1. GeGa2Te4 in I-4m2, #119: DFT (LDA) formation energy -0.06 eV per atom
2. AlBiO3 in R3m, #160: DFT-r2SCAN (remark: doubtful: it includes the strain energy of another functional's geometry) formation energy -1.58 eV per atom
3. CaCuSe2 in P4/mmm: DFT-r2SCAN formation energy -1.05 eV per atom
4. ordered WSe1.5Te0.5 in P-3m1, #164, P-3m1 ordered phase, 6% dissimilar pairs: PET-OMAD-S+D3(BJ) (machine-learned potential) formation energy -0.42 eV per atom
5. NbVSe4 in P2_1/c, #14: DFT-PBEsol formation energy -0.65 eV per atom
6. ordered Hf0.5Zr0.5S2 in P2_1/m, #11: DFT-r2SCAN (remark: doubtful: it includes the strain energy of another functional's geometry) formation energy -1.76 eV per atom
7. GaBiSe2Te in R3m, #160: DFT (LDA) (remark: doubtful: it includes the strain energy of another functional's geometry) formation energy -0.27 eV per atom
8. ordered InP0.5Sb0.5 in P-4m2, #115: PET-OMat-S (machine-learned potential) formation energy -0.13 eV per atom
9. MgGeN2 in P3m1, #156: PBE+D3(BJ) formation energy -0.45 eV per atom
10. ordered PtS0.5Se1.5 in P2_1/m, #11: r2SCAN+D3(BJ) formation energy -0.46 eV per atom
11. Ca6As3Br2Cl in P31m, #157: LAK (remark: doubtful: it includes the strain energy of another functional's geometry) formation energy -1.77 eV per atom
12. Ni3TeO6 in R3, #146: DFT-PBEsol formation energy -0.86 eV per atom [lab value: formation enthalpy = -1265 kJ/mol, or -1.311 eV/atom (powder, 298 K, transpiration vapour pressure)]
13. Fe2Mn in Cmmm, #65: revPBE (remark: doubtful: it includes the strain energy of another functional's geometry) formation energy 0.10 eV per atom
14. Sb4Te2Se in R-3m, #166: DFT-PBE (remark: doubtful: it includes the strain energy of another functional's geometry) formation energy -0.11 eV per atom
15. Ru2PbBaO6 in P4/mmm, #123: DFT-PBEsol (remark: doubtful: it includes the strain energy of another functional's geometry) formation energy -1.41 eV per atom
16. TiVC2 in P4/mmm, #123: DFT (LDA) formation energy -0.72 eV per atom
17. Zr4CN3 in Cmmm, #65: DFT-PBEsol formation energy -1.74 eV per atom
18. ordered AgI0.5Br0.5 in Imma, #74: DFT (LDA) (remark: doubtful: it includes the strain energy of another functional's geometry) formation energy -0.36 eV per atom
19. NiCu5 in C2/m: DFT-r2SCAN (remark: doubtful: it includes the strain energy of another functional's geometry) formation energy 0.02 eV per atom
20. ordered Mg0.4Zn0.6O in I-4m2, #119: TPSS (remark: doubtful: it includes the strain energy of another functional's geometry) formation energy -1.93 eV per atom
21. Mg8S7Se in P3m1: DFT (LDA) formation energy -1.48 eV per atom
22. PbGeSiN4 in I2_12_12_1, #24: PET-OMAD-S (machine-learned potential) formation energy -0.06 eV per atom
23. Bi2O2Te in I4/mmm, #139: SevenNet-0 (machine-learned potential) formation energy -0.95 eV per atom
24. Nb7HfN8 in P2/m, #10: DFT-PBEsol formation energy -1.31 eV per atom